Computed values

Task: estimate the r2SCAN+U result for Mn₂Ni₃Mg₈O₁₃ [P1, No. 1].
Answer: bulk modulus 174 GPa

Q: What does r2SCAN meta-GGA give for BiAlS3 [Pnma]?
A: The bulk modulus is 42 GPa.

Q: What does r2SCAN meta-GGA give for RuCr [Pmma, No. 51]?
A: The bulk modulus is 206 GPa.

Q: What does r2SCAN+rVV10 give for TiK₂OS₂ [P2₁/c, No. 14]?
A: The bulk modulus is 27 GPa.

Task: estimate the r2SCAN meta-GGA result for YHfTaB6 [P6mm].
Answer: bulk modulus 239 GPa

Task: estimate the r2SCAN meta-GGA result for RhMgB [Pnma, No. 62].
Answer: bulk modulus 154 GPa

Q: What does r2SCAN+rVV10 give for KAuS [Cmcm]?
A: The bulk modulus is 22 GPa.

Q: What does r2SCAN+rVV10 give for ZnGe₄P₂ [I4₁/amd, No. 141]?
A: The bulk modulus is 80 GPa.

Q: What does r2SCAN meta-GGA give for Mg2BiN [P63/mmc]?
A: The bulk modulus is 76 GPa.

Q: What does r2SCAN meta-GGA give for Sn₂O [R-3m, No. 166]?
A: The bulk modulus is 33 GPa.

Q: What does r2SCAN meta-GGA give for Ir₃AgO₈ [P2, No. 3]?
A: The bulk modulus is 198 GPa.

Q: What does r2SCAN meta-GGA give for CaSO₄ [I4₁/amd, No. 141]?
A: The bulk modulus is 81 GPa.
In experiments on CaSO4 (anhydrite, Cmcm), the bulk modulus is 56.1 GPa.

Task: estimate the r2SCAN+rVV10 result for Th₈Rb₁₆Se₂₅ [P1, No. 1].
Answer: bulk modulus 29 GPa

Task: estimate the r2SCAN meta-GGA result for Ag₂CaSi₂ [Pmma, No. 51].
Answer: bulk modulus 80 GPa

Task: estimate the r2SCAN meta-GGA result for Ca2PbTi2Ta2O12 [P1].
Answer: bulk modulus 145 GPa

Task: estimate the r2SCAN+U result for In₂ScCu₃O₆ [P6₃/mcm, No. 193].
Answer: bulk modulus 140 GPa

Q: What does r2SCAN+U give for NbHoO₃ [P2₁, No. 4]?
A: The bulk modulus is 181 GPa.

Q: What does r2SCAN+U give for V₃NbO₁₀ [P4, No. 75]?
A: The bulk modulus is 38 GPa.

Task: estimate the r2SCAN meta-GGA result for Be2Ga2O5 [Ima2].
Answer: bulk modulus 195 GPa

Q: What does r2SCAN+rVV10 give for LiGaAs4 [F222]?
A: The bulk modulus is 37 GPa.

Task: estimate the r2SCAN+rVV10 result for AlMg₂LiO₄ [Cmmm, No. 65].
Answer: bulk modulus 167 GPa

Q: What does r2SCAN meta-GGA give for Sc3AlN [Pm-3m]?
A: The bulk modulus is 116 GPa.

Task: estimate the r2SCAN+U result for CuAgO₂ [R-3m, No. 166].
Answer: bulk modulus 149 GPa
As measured, CuAgO2 (C2/m) has a bulk modulus of 118.2 GPa (high-pressure X-ray powder diffraction to 36 GPa).

Q: What does DFT (PBEsol) give for GaHfIr₂ [I4/mmm, No. 139]?
A: The bulk modulus is 239 GPa.

Q: What does r2SCAN+rVV10 give for ZnCdSb₄ [P2₁2₁2₁, No. 19]?
A: The bulk modulus is 43 GPa.

Task: estimate the r2SCAN meta-GGA result for SnPd₃Mg₆ [C2/c, No. 15].
Answer: bulk modulus 70 GPa

Q: What does r2SCAN meta-GGA give for AlNa₃As₂ [Ibam, No. 72]?
A: The bulk modulus is 25 GPa.

Q: What does r2SCAN+D4 give for Li2Ge2S5 [Pmm2]?
A: The bulk modulus is 35 GPa.

Q: What does r2SCAN meta-GGA give for InTlRb₂Se₄ [I-42m, No. 121]?
A: The bulk modulus is 21 GPa.

Q: What does r2SCAN meta-GGA give for Al₄Ga₂Ag₃ [P-3m1, No. 164]?
A: The bulk modulus is 93 GPa.

Task: estimate the r2SCAN meta-GGA result for Ta₂ZrN [P4/nmm, No. 129].
Answer: bulk modulus 216 GPa

Task: estimate the r2SCAN+rVV10 result for CaAs₂O₆ [P-31m, No. 162].
Answer: bulk modulus 138 GPa